Compound & Space group & System & Theory & Remark & Result & experimental value \\
\hline
intermetallic SrHfPt$_{2}$ & Cmmm & - & OFR2 & - & density of states within about 0.4 eV of the Fermi level 0.538 states/eV per atom & - \\
zinc-blende gallium(III) nitride & F$\bar{4}$3m & under biaxial strain of +2% in the (110) plane & PBEsol+D3(BJ) & - & calculated band gap 1.28 eV & unstrained GaN (zincblende, F-43m): band gap = 3.3 eV (0 K, direct) \\
Sr2BiInS5 & Cmc21 & - & DFT-r2SCAN & - & volume 25.4 Å³ per atom & - \\
ZrS$_{2}$ (zirconium(IV) sulfide) & P6$_{3}$mc & in the VS$_{2}$ lattice & DFT-r2SCAN & - & density of states within about 0.2 eV of the Fermi level 0.257 states/eV per atom & - \\
intermetallic HfNi$_{6}$Ga & P4/mmm & - & PET-OMat-S (machine-learned potential) & - & lowest optical phonon at the zone centre (negative if imaginary) 121.9 cm⁻¹ & - \\
Ba2AuAs & Fm-3m & - & DFT-PBEsol & - & formation energy -0.95 eV per atom & - \\
α-arsenic(III) telluride & - & - & mBEEF & doubtful: it includes the strain energy of another functional's geometry & formation energy 0.01 eV per atom & formation enthalpy = -9 kcal/mol, or -0.078 eV/atom (298 K) \\
Cu$_{2}$STe & P$\bar{4}$m2 & under biaxial strain of +1.6% in the (100) plane & DFT-r2SCAN & - & phonon-limited resistivity at 300 K 25.2 μΩ cm & - \\
BaTeO$_{3}$ (barium tellurite) & P2$_{1}$/m & - & HLE16 & - & calculated band gap 3.43 eV & optical gap = 3.8 eV (from a Tauc plot for direct transitions, at an unstated temperature, by diffuse reflectance, on a powder) \\
Cs4Cd2SnSi & Amm2 & - & DFT (LDA) & - & lowest optical phonon at the zone centre (negative if imaginary) 33.41 cm⁻¹ & - \\
LaNiPtGa & R3m & - & DFT-PBEsol & doubtful & mean Fermi velocity 4.585 10⁵ m/s & - \\
GaS (gallium(II) sulfide) & R$\bar{3}$m & - & rev-vdW-DF2 & - & volume 21.9 Å³ per atom & GaS (P63/mmc): volume = 21.57 Å³/atom (diffraction) \\